First-principles data

LaCuAl2Ga (space group I4mm), +1.5% biaxial strain in the (001) plane
functional: HSE06
lowest q = 0 optical phonon frequency ν_opt (minus sign if imaginary): 101.8 1/cm

Nb2MoAlC2 (space group P6_3mc)
functional: LDA
enthalpy of formation: -0.52 eV/atom

NbPtSi (space group P6_3mc)
functional: r2SCAN+rVV10
enthalpy of formation: -0.67 eV/atom

Mg2BrI3 (space group Pm)
functional: HSE06+D3
calculated bandgap energy: 4.56 eV

rhombohedral lanthanum aluminate (space group R-3c)
functional: RPA@r2SCAN
enthalpy of formation: -3.64 eV/atom
observed: formation enthalpy = -3588 kJ/mol for La2Al2O6, or -3.7185 eV/atom (298 K)

BaSi2 (space group P4332), +2% biaxial strain in the (111) plane
functional: LDA
remark: without LO-TO splitting
maximum zone-center phonon frequency (no LO-TO splitting): 366 1/cm
observed: BaSi2 (orthorhombic, Pnma): highest zone-centre phonon = 486 cm⁻¹ (film, Raman microscopy)

Ge6SiC (space group P3m1), +0.75% biaxial strain in the (0001) plane
functional: PET-OMAD-S (machine-learned potential)
lowest q = 0 optical phonon frequency ν_opt (minus sign if imaginary): 48.24 1/cm

wolframite-type nickel molybdate (space group P2/c)
functional: PBEsol
remark: not the ground state
maximum spin magnetic moment on a single atom: 1.476 μ_B
observed: NiMoO4 (C2/m): ordered moment = 1.45 μB (for Ni, 1.5 K, neutron powder diffraction)

chalcopyrite copper gallium diselenide
functional: HSE06
lowest q = 0 optical phonon frequency ν_opt (minus sign if imaginary): 63.92 1/cm

Sc4S (space group R-3m), at 2 GPa
functional: LDA
density of states N(E) averaged over approximately E_F ± 0.2 eV: 1.283 states/eV per atom

NbCu3 (space group P4/nmm)
functional: HSE06
enthalpy of formation: 0.04 eV/atom

Sn2AsS (space group R-3m)
functional: PBEsol
volume: 23.3 Å³/atom